DFT results

formula & symmetry & system & method & calculated energy gap [eV] & measured \\
\hline
orthorhombic VW2CN2 & Amm2 & with the lattice vectors of NbW2CN2 & BLYP & 0.0 & - \\
GaVO4 & Fd-3m & - & evGW@r2SCAN & 6.0 & - \\
orthorhombic In4NP2Bi & Pmm2 & - & WC & 0.0 & - \\
Rb2ZrCl4Br2 & I4/mmm & - & GAM & 3.0 & Rb2ZrCl4Br2 (alloy, Fm-3m): optical gap = 3.78 eV (optical band gap) \\
trigonal Al3As2Sb & P3m1 & - & HSE & 1.4 & - \\
rhombohedral germanium(II) selenide & - & - & HSE & 0.5 & GeSe (Pnma): band gap = 1.0 eV (single crystal, optical absorption) \\
tetragonal Au4Sn intermetallic & I4/m & - & r2SCAN+rVV10 & 0.0 & - \\
monoclinic K2CaBr4 (potassium calcium bromide) & C2/m & - & GW (G₀W₀@r2SCAN) & 6.8 & - \\
orthorhombic MgHg3O4 (magnesium mercury oxide) & Cmcm & - & HSE & 1.5 & - \\
tetragonal AlInN2 (aluminum indium nitride) & P-4m2 & - & PBEsol0 & 2.9 & Al0.5In0.5N (alloy, wurtzite, P63mc): optical gap = 2.56 eV (film, sputtered on sapphire, degenerate n-type 10^20-10^21 cm-3, Burstein-Moss shifted) \\
AgPbF6 & P-1 & on the lattice of AgSnF6 & optB88-vdW & 0.0 & - \\
monoclinic SnGeS4 & P2_1 & - & HSE & 2.9 & - \\
1T-platinum disulphide & P-3m1 & - & DD-r2SCANH & 1.0 & band gap = 0.7 eV (powder, quoted from Hulliger) \\
trigonal GaPbO3 (gallium lead oxide) & P-31m & - & HSE & 0.8 & - \\
orthorhombic Mg3Ta2NbPt6 intermetallic & Cmmm & - & DFT-LDA & 0.0 & - \\
rhombohedral MoV2S6 (molybdenum vanadium sulfide) & R-3 & under uniaxial strain of +2.4% in the [11-20] direction & rVV10 & 0.0 & - \\
tetragonal Cs2AuCdI (cesium gold cadmium iodide) & P4/nmm & at 2 GPa & rMS-RPBEl & 0.0 & - \\
Sc3GaN4 & Pmmm & +2.4% biaxial strain in the (010) plane & vdW-DF-cx & 0.5 & - \\
tetragonal Sc3BC3 & P4/mmm & - & HSE & 0.0 & - \\
orthorhombic TiPtSi (titanium platinum silicide) & Pnma & - & HSEsol & 0.0 & - \\
rhombohedral Mg3CdSe4 (magnesium cadmium selenide) & R-3m & with the lattice vectors of Mg3ZnSe4 & HSEsol & 1.9 & - \\
monoclinic Cs4AgAuPAs & Cm & - & DSH & 2.0 & - \\
Mg2SSe & R-3m & -1% biaxial strain in the (0001) plane & r²SCAN & 2.6 & - \\
hexagonal Nb4VCN4 & P-6m2 & - & HSE & 0.0 & - \\